Experiment gives NiGe (Pnma) a volume of 13.40 Å³/atom (diffraction).
Q: What does DFT (PBEsol) give for orthorhombic NiGe [Pnma]?
A: The volume is 13 Å3/atom.

Q: What does r2SCAN meta-GGA give for PtLi4 [Im-3m, no. 229]?
A: The volume is 19 Å3/atom.

Q: What does PET-OMAD-S+D3(BJ) (machine-learned potential) give for Ba2ZrTiO6 [Fm-3m, no. 225]?
A: The volume is 13 Å3/atom.

Task: estimate the r2SCAN meta-GGA result for Sn2GePb2 [Imm2, no. 44].
Answer: volume 35 Å3/atom

In experiments on InN (P63mc), the volume is 15.39 Å³/atom (diffraction).
Task: estimate the PET-OMat-S (machine-learned potential) result for rock-salt InN [Fm-3m].
Answer: volume 13 Å3/atom

When unstrained GaN (P63mc) is measured, the volume is 11.52 Å³/atom (diffraction).
Task: estimate the PET-OMAD-S (machine-learned potential) result for zinc-blende GaN [F-43m, no. 216] (+1.6% uniaxial strain along [001]).
Answer: volume 11 Å3/atom

Q: What does DFT-LDA give for Y2ScAlN4 [P4mm, no. 99]?
A: The volume is 12 Å3/atom.

Q: What does DFT (PBEsol) give for Ru3Co6Cu5 [P3m1, no. 156] (-0.5% uniaxial strain along [0001])?
A: The volume is 11 Å3/atom.

Task: estimate the PBE+D3(BJ) result for NbTi2MoS8 [P-6m2] (+1.6% uniaxial strain along [11-20]).
Answer: volume 18 Å3/atom

Task: estimate the r2SCAN meta-GGA result for TaNb2C3 [Immm, no. 71].
Answer: volume 11 Å3/atom

In the lab, CrSi2 (P6422) shows a volume of 12.02 Å³/atom (diffraction).
Q: What does DFT (PBEsol) give for CrSi2 [Fm-3m, no. 225]?
A: The volume is 15 Å3/atom.

Q: What does DFT (PBEsol) give for CrMn3Zn4 [P4/mmm, no. 123] (remark: not the ground state)?
A: The volume is 13 Å3/atom.